First-principles data

Formula & Space group & System & measured & Theory & Volume [Å³ per atom] \\
\hline
ZnSiO3 & Ibam & -2% uniaxial strain along [001] & unstrained ZnSiO3 (C2/c): volume 11.05 Å³/atom (diffraction) & MS1 & 14.1 \\